{"compound": "iron(III) vanadate (FeVO4)", "space_group": "C2221, orthorhombic", "method": "r2SCAN+U", "atomic volume [Å³ per atom]": 20.9, "measured": "FeVO4 (Cmcm): volume 11.86 Å³/atom (diffraction)"}
{"compound": "TlZr3", "space_group": "Pm-3m, cubic", "method": "r2SCAN meta-GGA", "atomic volume [Å³ per atom]": 22.4}
{"compound": "Ta2CaCs2O7", "space_group": "I4/mmm, tetragonal", "method": "r2SCAN+rVV10", "atomic volume [Å³ per atom]": 15.7}
{"compound": "Si5N2S2Cl10", "space_group": "P1, triclinic", "method": "r2SCAN+D4", "atomic volume [Å³ per atom]": 26.3}